compound; space group; case; lab value; theory; remark; result
ZrOHBr; R3m; -; -; evGW@r2SCAN; -; calculated bandgap energy 5.3 eV
cubic double perovskite strontium aluminum niobate; -; Cr on the Al site, 1/4 substitution; -; HSE06 hybrid DFT; -; "calculated largest E_g near the Fermi energy 3.827 eV; calculated E_LUMO − E_HOMO 3.827 eV; total magnetization of the cell 3 Bohr magnetons; maximum spin magnetic moment on a single atom 2.511 Bohr magnetons"
Zn5S3Se2; Imm2; (100) surface, 7.7 Å film; -; N12; -; calculated bandgap energy 2.5 eV
Ta3B2; P4/mbm; -; -; r2SCAN+rVV10; -; average DOS within approximately ±0.4 eV of the Fermi level 0.257 states/eV per atom
YWN2; Pnma; (001) surface plane, 10.4 Å thin film; -; rev-vdW-DF2; doubtful: it includes the strain energy of another functional's geometry; surface energy 2.7 J m-2
SbTeBr; P3m1; -; -; MACE-MPA-0+D3(BJ) (machine-learned potential); -; "elastic stiffness constant C44 10.05 GPa; VRH Poisson's ratio 0.287"
Hf2CuSi4; Cmcm; (001) surface, 3.6 Å film; -; HISS; -; average DOS within approximately ±0.2 eV of the Fermi level 0.467 states/eV per atom
BaAu2SnSb; I-4m2; neutral Sn vacancy, vs. pure elements, 25 atoms/cell; -; r2SCAN+SOC; doubtful: it includes the strain energy of another functional's geometry; defect formation enthalpy ΔH_f 0.3 eV
AcAt3; -; slab cut parallel to the (0001) plane, about 12 Å thick, with bromine in place of the outermost astatine; -; sX-LDA; -; calculated minimum direct band gap 2.846 eV
Zn7SSe6; Imm2; -; -; DD-r2SCANH; -; "calculated largest E_g near the Fermi energy 2.770 eV; calculated E_LUMO − E_HOMO 2.770 eV"
Hf3Si2; P4/mbm; Pb on the Si site, 1/12 substitution; -; DFT (PBEsol); -; substitutional energy 2.7 eV
ordered Ga0.5Al0.5P; P3m1; neutral Al vacancy, vs. pure elements, 36 atoms/cell; -; PBEsol+D3; doubtful: it includes the strain energy of another functional's geometry; defect formation enthalpy ΔH_f 5.1 eV
Sr3CoRuO6; R-3c; Ta on the Ru site, 1/4 substitution; -; r2SCAN meta-GGA; -; "unit-cell edge length a 9.677 Å; c-axis lattice parameter 11.04 Å; ⟨d⟩ from the doped site to its 6 NNs 1.990 Å; change in average atomic volume 1.452 %"
Y5GeTe4; I4/m; -; -; PET-OMAD-S (machine-learned potential); -; bulk modulus K 66 GPa
Ba2CaMg3; P4/mmm; Hf on the Ca site, 1/4 substitution; -; DFT (PBEsol); -; average DOS within approximately ±0.4 eV of the Fermi level 0.956 states/eV per atom
Ba2ScTaO6; P4/mmm; neutral Ba vacancy, cell size N_atoms = 30; -; r2SCAN meta-GGA; -; "total magnetization of the cell 2 Bohr magnetons; maximum spin magnetic moment on a single atom 0.301 Bohr magnetons"
La2YScO6; P21/c; (010) surface plane, 5.9 Å thin film; -; HSE06 hybrid DFT; -; ionization potential 6.2 eV
PdCo2Ge2; P4/mbm; (100) surface plane, 6.8 Å thin film; -; DFT (PBEsol); -; net spin moment 0.2 μB/atom
WSi7GeC7; Cm; middle one of the dopant pairs; -; r2SCAN meta-GGA; -; average DOS within approximately ±0.4 eV of the Fermi level 0.201 states/eV per atom
PdSe6I2; P-1; nanosheet, 3L; -; rVV10; doubtful; m_e* 4.26 m0
ScAuGa; P63/mmc; (11-20) surface plane, 8.8 Å thin film; -; DFT (PBEsol); -; electron work function 4.5 eV
AuAg4; I4/mmm; (110) surface, 4.1 Å film; -; HSE06 hybrid DFT; -; electron work function 4.5 eV
ordered W0.8Mo0.2Si2; C2/m; (100) surface plane, 8.3 Å thin film; -; HSE06 hybrid DFT; -; electron work function 4.5 eV
La2BiTe; I41/amd; (001) surface, 9.7 Å film; -; optPBE-vdW; doubtful; electron work function 3.3 eV
Sc2InN3; Pmmn; (010) surface plane, 9.1 Å thin film; -; PET-OMAD-S (machine-learned potential); -; surface energy 1.1 J m-2
MgLaSn6; P4/mmm; neutral Mg-on-La antisite, 32-atom cell, from the pure elements; -; AM05; doubtful: it includes the strain energy of another functional's geometry; defect formation enthalpy ΔH_f 2.7 eV
NbMo3S7Se; Pm; -; -; r2SCAN+D3(BJ); -; "unit-cell edge length a 5.600 Å; lattice constant b 3.232 Å; c-axis lattice parameter 12.26 Å"
PdAuNiSn2; P3m1; -; -; MACE-MPA-0 (machine-learned potential); without LO-TO splitting; top zone-centre optical mode 197 cm^-1
omega-tungsten diboride; -; Ga on the W site, 1/16 substitution; -; SOGGA11; -; average DOS within approximately ±0.4 eV of the Fermi level 0.276 states/eV per atom
BaCuBiTe3; P-1; -; -; HSE06 hybrid DFT; -; "calculated largest E_g near the Fermi energy 1.180 eV; calculated E_LUMO − E_HOMO 1.180 eV"
Sn2NiF6; -; Pt substituting for Ni in a sheet, 1 in 4; -; N12; doubtful; ionization potential 6.3 eV
indium(III) antimonide; P42/mnm; (100) surface plane, 11.9 Å thin film; InSb (F-43m): electron affinity = 4.59 eV; DFT-LDA; -; CBM depth below vacuum 4.5 eV